First-principles data

| Formula | Space group | System | measured | Theory | Volume [Å³/atom] |
|---|---|---|---|---|---|
| hafnium nickel phosphide HfNiP | P-6m2, #187 | biaxially strained by +2.4% in the (0001) plane | - | r2SCAN | 14.7 |
| potassium thallium aluminum fluoride KTl2AlF6 | Fm-3m, #225 | - | - | PBEsol | 16.1 |
| CuInGe2O6 | R3 | - | - | SevenNet-0 (machine-learned potential) | 10.7 |
| Ti-Ru-Ir compound Ti3Ru4Ir | R-3m, #166 | - | - | r2SCAN | 14.3 |
| Sc4PAs3 | Cmmm, #65 | +3% [010] uniaxial strain | - | PBEsol | 19.8 |
| Ti-Zn-Pd compound Ti4ZnPd | Cmmm, #65 | - | - | OFR2 | 15.8 |
| L21 TaFe2Al | - | - | - | r2SCAN | 12.6 |
| Ta3Ni | P4/mmm | - | - | r2SCAN+rVV10 | 16.0 |
| Ti-Cr compound TiCr3 | Immm, #71 | - | - | HSE06 | 12.2 |
| magnesium cadmium mercury selenide MgCd2HgSe4 | I-42m, #121 | biaxially strained by -1.2% in the (001) plane | - | HSE06 | 28.2 |
| La4O4TeS | Cmmm, #65 | - | - | LDA | 19.9 |
| TaVRu2 | P4/mmm | - | - | HSE12s | 14.5 |
| La-Cu-Zn compound LaCu2Zn2 | I4/mmm, #139 | biaxially strained by +2% in the (110) plane | - | r2SCAN | 18.2 |
| Hf2Mo3Pt | R-3m | - | - | r2SCAN+SOC | 17.6 |
| Mn3SnGe2 | P6/mmm | - | - | TM | 15.5 |
| GeSi3C3Sn | R3m, #160 | - | - | OFR2 | 14.0 |
| NaCa2PO | P4/mmm, #123 | - | - | PBEsol | 18.5 |
| V-Co compound VCo | Pm-3m, #221 | - | - | r2SCAN | 12.1 |
| γ′-gallium(II) selenide | - | at 3 GPa | GaSe (P63/mmc) at ambient pressure: volume = 24.13 Å³/atom (diffraction) | HSE06+D3 | 22.9 |
| magnesium indium fluoride MgInF6 | Fm-3m, #225 | - | - | r2SCAN | 16.4 |
| Y-Cu compound Y3Cu | P4/mmm, #123 | - | - | r2SCAN | 27.2 |
| Re3Se4Te2 | P-3m1 | - | - | vdW-DF2 | 26.1 |
| GaAl3P3Sb | Cm, #8 | - | - | r2SCAN+SOC | 22.5 |
| LuScAl4S8 | C2/m | - | - | PBEsol | 19.3 |